First-principles data

Formula & Space group & Case & Method & Remark & Result & observed \\
\hline
solid solution of 40 mol% GaAs in AlAs, Mg-doped at a level of 10^19.45 cm⁻³, grown under hydrogen (10^−1 bar, 900 °C, anion share 0.66) and thermally annealed at 450 °C & - & - & VASP (PBEsol) & - & log10 of the holes per cm³ 19.45; log10 of the compensating charge per cm³ 15.83; log10 of the solubility per cm³ 19.56; supersaturation -0.0446 eV & - \\
LaNi2As2 & P4/nmm & - & PBE & - & density 7.80 g/cm³; energy above competing phases -58 meV/atom; cohesive energy 4.81 eV/atom; states at Fermi level 0.41 per eV per atom & - \\
tetragonal PtBe & P4/mmm, No. 123 & - & PBE & - & density 14.66 g/cm³; energy above competing phases -173 meV/atom; cohesive energy 5.37 eV/atom; states at Fermi level 0.22 per eV per atom & - \\
orthorhombic HgCd$_2$F$_6$ & Immm, No. 71 & - & r2SCAN+rVV10 & - & volume 13 Å³/atom & - \\
CdZn & R-3m & no spin & r2SCAN & - & energy of formation 0.1 eV/atom & - \\
CaY2CF4 & R-3m & - & r2SCAN & - & energy of formation -3.3 eV/atom & - \\
cubic LuYPd$_2$ & Fm$\bar{3}$m, No. 225 & (110) facet & r2SCAN & - & work function 3.3 eV & - \\
orthorhombic NaBa$_2$VO$_5$ & Pnma, No. 62 & - & r2SCAN & - & theoretical least direct gap 2.21 eV & - \\
rhombohedral Mg$_5$OsP$_2$H$_6$ & R$\bar{3}$m, No. 166 & - & r2SCAN & - & energy of formation -0.5 eV/atom & - \\
tetragonal BaIr$_2$B$_2$ & I4/mmm, No. 139 & - & r2SCAN+rVV10 & - & net moment 0.0 μB/atom & - \\
CeCo2As2 & I4/mmm & - & r2SCAN & the magnetic order is undecided & net moment 0.3 μB/atom & saturation moment per atom = 0.2 μB (single crystal, 2 K, magnetization against field) \\
GdSI & Pmmn & - & r2SCAN+D4 & - & exfoliation energy 8.6 meV/Å² & - \\
cubic ZrTc$_2$Sb & Fm$\bar{3}$m, No. 225 & - & r2SCAN & - & volume 17 Å³/atom & - \\
stibioclaudetite (SbAsO$_3$) & - & - & rev-vdW-DF2 & - & theoretical band gap 3.3 eV & - \\
Cu: the Cu(111) surface with 1 Cu, 2 O and 1 S added, structure 17988b & - & - & our DFT code (PBEsol) & - & energy from the start -0.87 eV & - \\
HfO2: monoclinic HfO2 with 1 C and 2 N added, and 2 O removed, structure be5a1a & - & - & our DFT code (PBEsol) & - & energy from the start -0.44 eV & - \\